Compound & Space group & lab value & Theory & Shear modulus G [GPa] & Young's modulus E [GPa] \\
\hline
trigonal HfMgN2 & P3m1 & - & r²SCAN & 75.5 & 199 \\
tetragonal CrMnNbO6 & P4_2nm & - & r²SCAN & 115 & 297 \\
SrCaTe2 & R-3m & - & r²SCAN & 24 & 60 \\
trigonal AlCo2Fe3 & P-3m1 & - & r²SCAN & 99 & 252 \\
rhombohedral B3KSi & R-3m & - & r2SCAN+rVV10 & 89 & 208 \\
In2GaAlSiTe4 & P-3m1 & - & r2SCAN+rVV10 & 17 & 42 \\
Cu2In3Ga & P-4m2 & - & GGA-PBEsol & 30 & 80 \\
Ba3Al2Sb4 & Fdd2 & - & r²SCAN & 18 & 46 \\
tetragonal Te2Ti3 & I4/mmm & - & GGA-PBEsol & 37 & 89 \\
monoclinic Cs3F6Nb2O6Ta & Pc & - & r²SCAN & 30 & 76 \\
LiVSe2 & P63/mmc & - & r²SCAN & 41 & 97 \\
Ti2Te2S & R-3m & - & r2SCAN+rVV10 & 25 & 63 \\
L12 Al3Hf & - & - & r²SCAN & 74 & 182 \\
cubic MgN4Ti3 & Pm-3m & - & r²SCAN & 207 & 495 \\
Ti3TaN4 & Pm-3m & - & GGA-PBEsol & 196 & 488 \\
orthorhombic GeNiPr & Pnma & - & r²SCAN & 38 & 97 \\
monoclinic B32Lu6Re3Th2V5 & Pm & - & r²SCAN & 206 & 474 \\
orthorhombic HgSe & Pnma & HgSe (F-43m): shear modulus 14.8 GPa (isotropic average of measured elastic constants) & r²SCAN & 8 & 20 \\
trigonal Bi3DyO13PbSi3 & P-3 & - & r²SCAN & 35 & 93 \\
cubic Bi2Pt3S2 & I2_13 & - & r²SCAN & 13 & 36 \\
YCoC2 & Amm2 & - & r²SCAN & 103 & 258 \\
trigonal Pb2Sr & P-3m1 & - & r²SCAN & 16 & 41 \\
orthorhombic MoTa & Imma & - & r²SCAN & 98 & 258 \\
ReOs6Ir & Pmm2 & - & r²SCAN & 270 & 668 \\